Calculated properties

At the HSE06 hybrid DFT level, the (11-20) surface of Pb3S2Se [P-3m1] (4.2 Å film) shows a valence band maximum below the vacuum level of 5.2 eV.

At the PBE+D4 level, As_Te (5-fold site) in LaOBiTe2 [Cmme] (1 in 12) (remark: doubtful: the moment doesn't fit the electron count, so bands are partly filled on this k-mesh) shows a theoretical largest gap near EF of 0.321 eV and a theoretical HOMO-LUMO gap of 0.000 eV.

At the PBE+D3(BJ) level, WMo2ReS8 [Pm] shows an average volume per atom of 17 Å3/atom.

At the DFT-LDA level, an atomically thin sheet of SnO [Pmn21] (4 layers) shows a theoretical band gap Eg of 1.5 eV. Experimentally, SnO (P4/nmm) has an optical gap of 4.2 eV (nanostructure, 1 layer, electron energy-loss onset).